DFT results

| Crystal | Space group | Case | Theory | Remark | Result | observed |
|---|---|---|---|---|---|---|
| TlSbTe2 | R-3m | - | SCAN | - | theoretical direct gap E_g,dir 0.195 eV | - |
| cubic Cs2CuSbCl6 | - | - | PBEsol | - | theoretical direct gap E_g,dir 1.655 eV | - |
| CuGe2P3 | Cc | at 1 GPa | HSE06 | - | theoretical direct gap E_g,dir 1.184 eV | CuGe2P3 (E1, F-43m) at ambient pressure: optical gap 0.9 eV (powder, 300 K, diffuse reflection) |
| monoclinic Br1 C3 N1 | P2_1/m | at p = 2 GPa | DD-r2SCANH | - | theoretical direct gap E_g,dir 5.628 eV | - |
| orthorhombic Se1 Sn2 Te1 | Pmn2_1 | under uniaxial strain of +2.4% in the [100] direction | r2SCAN | - | theoretical direct gap E_g,dir 0.867 eV | - |
| CuAu-ordered CuInS2 | - | biaxially strained by -1.6% in the (001) plane | PBEsol | doubtful: the gap is so narrow that the bands may be crossed or inverted | theoretical direct gap E_g,dir 0.028 eV | unstrained CuInS2 (chalcopyrite, I-42d): band gap 1.55 eV (single crystal, optical absorption) |
| BaLaS2F | P4/nmm | - | TASK | - | theoretical direct gap E_g,dir 1.613 eV | - |
| tetragonal Cu2CdGeSe4 | - | - | r2SCAN0 | - | theoretical direct gap E_g,dir 1.764 eV | optical gap 1.2 eV (taken as a direct gap, at 300 K, from a Tauc plot of absorption, on a single crystal) |
| trigonal Al4 In2 P3 Sb3 | P3m1 | - | HSE06 | - | theoretical direct gap E_g,dir 0.266 eV | - |
| trigonal Se2 Sn1 Zn1 | P3m1 | - | LC-ωPBE | - | theoretical direct gap E_g,dir 5.043 eV | - |
| Sr2Ca2Sb2Te | I4/mmm | - | PBEsol0 | - | theoretical direct gap E_g,dir 1.516 eV | - |
| monoclinic B2 O9 S2 | C2 | biaxially strained by +0.5% in the (001) plane | HSE06+D3 | - | theoretical direct gap E_g,dir 9.496 eV; m_h* (harmonic average over directions) 2.643 mₑ; strain energy E_s 0.161 meV atom⁻¹; average in-plane stress (tensile positive) 0.865 GPa | - |
| ZnCdSbN3 | Cm | - | HSE06 | - | theoretical direct gap E_g,dir 1.043 eV; median of the energy distribution of optical transitions 5.988 eV | - |
| trigonal As1 Ba1 O6 Sb1 | P-31m | - | AM05 | - | theoretical direct gap E_g,dir 3.022 eV | - |
| rhombohedral As1 P1 Pb2 Rb2 | R3m | - | HSE06 | - | theoretical direct gap E_g,dir 0.911 eV; m_h* (harmonic average over directions) 0.412 mₑ | - |
| Bi6S2Se2Te5 | C2/m | - | LDA | - | theoretical direct gap E_g,dir 0.512 eV | - |